First-principles data

crystal, space group, system, method, result, measured
Al2Co, I4/mmm, -, MACE-MPA-0 (machine-learned potential), wavenumber of the lowest-lying optical phonon at the Brillouin zone centre (negative if imaginary) 212.0 cm-1, -
copper(II) selenide, P4/nmm, -, PBE+D3(BJ), E_form -0.03 eV/atom, CuSe (P63/mmc): formation enthalpy -39.5 kJ/mol (298 K)
Mg2Cd2HgS5, R3m, -2.25% uniaxial strain along [0001], GGA-PBEsol, "strain energy 2.540 meV per atom; σ (uniaxial, tension positive) -1.449 GPa", -
Al4P2AsSb, R3m, -, GGA-PBE, polycrystalline shear wave velocity 3.491 km s⁻¹; Debye temperature derived from elastic moduli 402.3 K, -
Zn2HgS2Se, Cm, -, LDA, hole effective mass (harmonic mean over directions) 0.190 m0; modulus of rigidity (Hill average) 27.42 GPa; Hill Young's modulus E_H 73.29 GPa; Poisson's ratio (Voigt–Reuss–Hill average) 0.337; aggregate compressional wave velocity V_P 4.252 km s⁻¹, -
diopside (calcium magnesium metasilicate), -, ε_biax = -1% in the (001) plane, PET-OMat-S (machine-learned potential), average volume per atom 11.2 Å3/atom, unstrained CaMgSi2O6 (C2/c): volume 10.98 Å³/atom (diffraction)
LiCrSSe, Cm, -, GGA-PBEsol, average volume per atom 16.2 Å3/atom, -
MgCuSe2, P3m1, -, GGA-PBE, ρ 4.279 g/cm³; mean distance to the closest neighbouring atom 2.458 Å; lattice constant a 4.031 Å; unit-cell parameter c 6.778 Å; average of the 4 shortest interatomic distances from the Cu site 2.437 Å, -